A Cl dopant on an O site (Cl_O) in CdO (cadmium(II) oxide) (space group Fm3̄m, No. 225) (1 in 16) was studied in SevenNet-l3i5 (machine-learned potential), where its energy of substitution equals 1.8 eV.
Cu substituting for Co (6-fold site) in Zr4Co7Si6 (space group Im-3m) (1 in 14) was studied in DFT-PBEsol (remark: doubtful), where its DOS near EF (about ±0.4 eV) equals 0.480 states/eV per atom.
Within PBE+D3(BJ), a freestanding sheet of InSbTe₃ (space group R3m, No. 160) (3 layers) is found to have a cleaving energy of 0.5 J/m^2.
Within optB86b-vdW, the (101̄0) surface of AlN (aluminium nitride) (8.1 Å film) is found to have an electron affinity of 3.2 eV. As measured, AlN (wurtzite, P63mc) has an electron affinity of 1.9 eV (298 K).
HfGeO₄ (hafnium germanate) (space group Fmmm, No. 69) was studied in MACE-MPA-0 (machine-learned potential), where its Debye temperature from elastic constants equals 211.2 K.
Within DFT-r2SCAN, the (0 0 1) surface of Sr₂PdO₃ (space group Immm, No. 71) (12.7 Å film) is found to have an ionization energy of 3.0 eV.
A Ni dopant on a Fe site (Ni_Fe) (6-fold site) in Fe₃Co₃O₈ (space group R3̄m, No. 166) (1 in 6) was studied in DFT-PBEsol (remark: doubtful), where its DOS near EF (about ±0.4 eV) equals 0.565 states/eV per atom, its spin polarization near the Fermi level equals -74.02 %, its total magnetization of the cell equals 16 Bohr magnetons and its highest spin moment of any atom equals 3.405 Bohr magnetons.
The (1 1 1) surface of CuAl₃ (space group Pm3̄m, No. 221) (6.7 Å film) was studied in WC (remark: doubtful), where its DOS near EF (about ±0.2 eV) equals 0.403 states/eV per atom.
Within DFT (LDA), a neutral vacancy on the S sublattice (V_S) in MoSSe (space group P6̄m2, No. 187) (24-atom cell, from the pure elements) (remark: doubtful: it includes the strain energy of another functional's geometry) is found to have an E_form of 3.7 eV.
Within DFT (LDA), PbAs₂Se₂Te₂ (space group R3̄m, No. 166) is found to have a calculated energy gap between occupied and unoccupied states of 0.131 eV and a calculated largest energy gap near the Fermi level of 0.208 eV.
The (101̄0) surface of WAs (space group P6₃mc, No. 186) (5.2 Å film) was studied in revPBE, where its E_vac − EF equals 4.6 eV.
Within RPBE, the (0001) surface of Li2MgPb (space group P63/mmc) (13.0 Å film) is found to have a surface formation energy of 0.2 J/m^2.
Within DFT-PBEsol, body-centered cubic strontium is found to have a cell volume per atom of 51 Å^3/atom. As measured, Sr (Fm-3m) has a volume of 56.32 Å³/atom (diffraction).
Within DFT-PBE, ordered Mg₀.₅Zn₀.₅O (space group P4̄m2, No. 115) is found to have an average ε∞ of 3.776.
Ti₃Ta₂NbC₆ (space group P2/m, No. 10) was studied in DFT-PBEsol, where its heat of formation equals -0.8 eV/atom.
Within DFT-r2SCAN, the (1 0 0) surface of PaSb₂ (protactinium diantimonide) (space group P4/nmm, No. 129) (4.3 Å film) is found to have a DOS near EF (about ±0.2 eV) of 1.000 states/eV per atom.
Within DFT-PBE, a neutral vacancy on the N sublattice (V_N) (next to 5 Ta) in ordered Ta₀.₅Nb₀.₅N (space group Pm, No. 6) (24-atom cell, from the pure elements) is found to have an E_form of 3.3 eV.
Within SevenNet-l3i5 (machine-learned potential), RuNiAl₂ (space group P4/mmm, No. 123) is found to have an arithmetic mean of the Voigt and Reuss shear moduli of 41.30 GPa, a VRH Young's modulus of 114.8 GPa, a C11 of 256.5 GPa, a C12 of 140.6 GPa, a C13 of 140.0 GPa and a C33 of 210.9 GPa.
The (1 1 0) surface of GaP (gallium(III) phosphide) (3.9 Å film) was studied in DFT-PBE, where its avg. NN distance rNN equals 2.305 Å, its slab thickness between the outermost nuclei equals 2.343 Å and its minimum interatomic distance equals 2.305 Å.
A C dopant on a N site (C_N) (site 6 of 6) in GaAl₅N₆ (space group Cm, No. 8) (8.33% C) was studied in PBE+D3(BJ), where its total magnetization of the cell equals 0.929 Bohr magnetons and its highest spin moment of any atom equals 0.172 Bohr magnetons.
Within DFT-PBEsol, the (11-20) surface of ZnZrO3 (space group R3c) (10.6 Å film) is found to have an avg. NN distance rNN of 1.969 Å, a slab thickness between the outermost nuclei of 10.06 Å and a minimum interatomic distance of 1.833 Å.
Within DFT-PBEsol, the (0 1 0) surface of ordered NbAs₀.₅P₀.₅ (space group Imm2, No. 44) (8.6 Å film) is found to have a DOS near EF (about ±0.2 eV) of 0.747 states/eV per atom.
NiH (nickel monohydride) (space group Fm3̄m, No. 225) was studied in DFT-PBE, where its cell volume per atom equals 6 Å^3/atom.
ordered In₀.₂₅Ga₀.₇₅Se (space group Cm, No. 8) was studied in HSE06@PBE, where its calculated Eg equals 1.4 eV.
Within DFT-PBE, zinc-blende GaSb (space group F-43m) is found to have an incompressibility of 44 GPa. When it is measured, the bulk modulus is 56.14 GPa (298 K, isothermal).
Within PBE+D3(BJ), neutral Se on the S site (Se_S) in Se₅S (space group C2, No. 5) (36-atom cell) is found to have a calculated largest energy gap near the Fermi level of 0.635 eV and a calculated energy gap between occupied and unoccupied states of 0.635 eV.
Within SevenNet-0 (machine-learned potential), a neutral Ga vacancy in GaScN2 (space group P-4m2) (32-atom cell, from the pure elements) is found to have an E_form of 6.0 eV.
Within DFT-r2SCAN, a sheet of Sn4S2TeSe is found to have an electron affinity of 3.4 eV.
The (0 1 0) surface of orthorhombic TiNiSi (space group Pnma, No. 62) (5.5 Å film) was studied in DFT-PBE, where its DOS near EF (about ±0.2 eV) equals 1.258 states/eV per atom.
Within DFT-PBEsol, the (001) surface of TaW2 (space group Fmmm) (20.2 Å film) is found to have a DOS near EF (about ±0.2 eV) of 0.545 states/eV per atom.
The (1 1 0) surface of rutile titania (space group P4₂/mnm, No. 136) (13.0 Å film) was studied in DFT (LDA), where its electron affinity equals 5.7 eV. Measurements on TiO2 (rutile, P42/mnm) find an electron affinity of 3.9 eV (approximate).
The (1 1 0) surface of BNbO₄ (space group I4₁/amd, No. 141) (4.4 Å film) was studied in WC, where its calculated Eg equals 2.4 eV.